Calculated properties

- Cd$_2$OTe (P3m1): MS2 density of states within about 0.2 eV of the Fermi level 0.246 states/eV per atom
- L12 NiAu$_3$: RPBE bulk modulus 139 GPa
- ScAl$_3$O$_6$ (R3), +3.6% uniaxial strain along [0001], other dimensions held: rigid-ion Morse (force field) (remark: without LO-TO splitting) highest zone-center phonon 833 cm⁻¹
- CaC2-type strontium carbide, -3% uniaxial strain along [110]: PBE energy relative to the unstrained cell 6.174 meV/atom, uniaxial stress, positive in tension -3.080 GPa
- LuCrO3 (Pnma), +3% biaxial strain in the (001) plane: PBEsol (remark: not the ground state) lattice constant a 5.659 Å, lattice constant b 7.649 Å, lattice constant c 4.979 Å, density 8.475 g/cm³, mean distance to the nearest neighbour 2.025 Å, shortest distance from Lu to its first shell of neighbours 2.175 Å; vs expt.: LuCrO3 (orthorhombic perovskite (GdFeO3 type), Pnma): a = 5.502, b = 7.481, c = 5.179 Å (295 K, Pnma setting, neutron powder diffraction, on the paper's own axes)
- Zn$_3$As$_2$O$_8$ (C2/c): MACE-MPA-0 (machine-learned potential) formation energy -1.52 eV per atom
- Ba2NbTiO6 (P4/mmm), +6.75% shear strain between [100] and [001]: r²SCAN computed band gap 0.00 eV
- ordered GeS$_{0.25}$Se$_{0.75}$ (Pm), -1.5% uniaxial strain along [010]: LDA computed smallest direct gap 0.849 eV